Computed values

Formula	Symmetry	Case	Theory	Remark	Result	experimental value
WSSe	Pm	-	r²SCAN+rVV10	-	mean bond length at the S site for 3-fold coordination 2.414 Å	-
rock-salt TiN	Fm-3m	(001) surface, 6.3 Å film	GGA-PBEsol	-	surface energy γ 1.48 J m-2	-
MgTaNbO6	P42nm	neutral Nb-on-Ta antisite, 36-atom cell	GGA-PBE	-	average outward relaxation of the first-neighbor shell around the defect 0.003 Å	-
(010)-oriented In$_{3}$P$_{2}$As surface	Imm2	12.6 Å film	PET-OMAD-S (machine-learned potential)	-	surface energy γ 0.68 J m-2	-
sodium carbide (NaC)	I4$_{1}$/acd	(110) face, 11.9 Å film	LAK	-	EA 1.73 eV	-
PdTeSe	P3m1	(11-20) surface, 7.8 Å film	GGA-PBEsol	-	density of electronic states g(E) within roughly 0.2 eV on either side of the Fermi level 0.548 states/eV per atom	-
In2BrI	Amm2	sheet, 3 layers	LDA	-	harmonic mean of the directional hole effective masses 0.161 m_e	-
(100)-oriented Pt$_{2}$Ni$_{3}$ surface	C2/m	3.7 Å film	GGA-PBE	-	net magnetization 0.68 Bohr magnetons per atom	-
In$_{3}$AlGa$_{2}$S$_{2}$Se$_{4}$	Cm	-	PBE+D3(BJ)	-	E$_{form}$ -0.55 eV per atom	-
(11$\bar{2}$0)-oriented wurtzite SiGe surface	P6$_{3}$mc	5.9 Å film, hydrogen-capped	r²SCAN	doubtful: it includes the strain energy of another functional's geometry	surface energy γ relative to the bulk crystal and gas-phase H$_{2}$ 0.241 J m-2	-
AlB2N2P	Cm	-	r²SCAN+D3(BJ)	-	a-axis length 10.89 Å; b-axis length 2.898 Å; lattice parameter c 4.901 Å	-
(111)-oriented fluorite-type PtSn$_{2}$ surface	Fm$\bar{3}$m	3.7 Å film	WC	-	surface energy γ 0.82 J m-2	-
tantalum diselenide (TaSe$_{2}$)	-	2D sheet	GGA-PBEsol	-	WF 5.44 eV	-
Si2CGe	R3m	-	GGA-PBEsol	-	density of electronic states g(E) within roughly 0.4 eV on either side of the Fermi level 0.205 states/eV per atom	-
Sc$_{2}$MnSe$_{4}$	Fd$\bar{3}$m	neutral vacancy on the Mn sublattice ($\mathrm{V_{Mn}}$), 28-atom cell, from the pure elements	GGA-PBE	-	E$_{form}$ 1.82 eV	-
zinc blende gallium phosphide	F$\bar{4}$3m	-	CHGNet 0.3.0 (machine-learned potential)	-	V/N 20.8 Å³/atom	volume = 20.24 Å³/atom (diffraction)